Computed values

We ran GFN1-xTB (tight binding) on trigonal GeSi3 (P3m1, trigonal) ((0001) biaxial strain, ε = -1.5%) and found that its mean atomic volume is 22 Å3/atom.
When pyrite-type SnO2 (Pa-3, cubic) (pressurized to 8 GPa) is calculated with PBEsol+D3 (remark: doubtful), the harmonic mean of the directional hole effective masses is 2.381 m0.
As measured, unstrained IrSb3 (Im-3) has a volume of 24.76 Å³/atom (diffraction). When cubic IrSb3 (Im-3, cubic) (+0.8% [111] uniaxial strain) is calculated with MACE-MPA-0+D3(BJ) (machine-learned potential), the mean atomic volume is 25 Å3/atom.
When ZrGeSi2O8 (P3) is calculated with r2SCAN meta-GGA, the calculated E_gap is 5.3 eV.